## CrRh (Pm-3m)
r2SCAN results
volume per atom: 13.8 A^3/atom

## Ga1 In1 N8 Sc6 (C2)
LDA results
computed smallest direct gap: 0.860 eV

## Al1 Cu1 Te2 (R3m)
HSE06 results
remark: doubtful: it includes the strain energy of another functional's geometry
heat of formation: -0.43 eV per atom

## Sn3 Te5 Zn2 (R-3m), P = 4 GPa
PBEsol results
volume per atom: 25.7 A^3/atom

## S2 Se1 Sn5 Te2 (R-3m)
r2SCAN results
mass per unit volume: 5.886 g/cc
mean NN distance: 3.003 angstrom
unit cell dimension a: 4.303 angstrom
unit cell dimension c: 52.36 angstrom
mean Sn-site bond distance (CN = 6): 3.039 angstrom

## C22 F14 (P2_1/c)
rVV10 results
volume per atom: 10.8 A^3/atom
experiment: volume = 11.07 Å³/atom (173 K, diffraction)

## Cd1 Mg4 S6 Zn1 (P2/m)
optB86b-vdW results
computed energy gap: 1.43 eV

## Br1 I1 K1 Rb1 (P4/mmm), +1.6% biaxial strain parallel to (110), zero out-of-plane strain
LDA results
E_strain: 2.655 meV per atom
mean biaxial stress (tension positive): 0.643 GPa

## C6H4ClNO (P2_1), P = 1 GPa
r2SCAN+D4 results
volume per atom: 10.4 A^3/atom

## Cd1 Hg1 S8 Si2 Tl4 (P-42m)
r2SCAN results
volume per atom: 24.9 A^3/atom

## La1 Mo1 N3 (P2_1/m)
HSE06 results
volume per atom: 16.7 A^3/atom

## Co1 Gd1 Ge3 (Cmmm)
HSE06 results
net magnetization: 1.60 μB per atom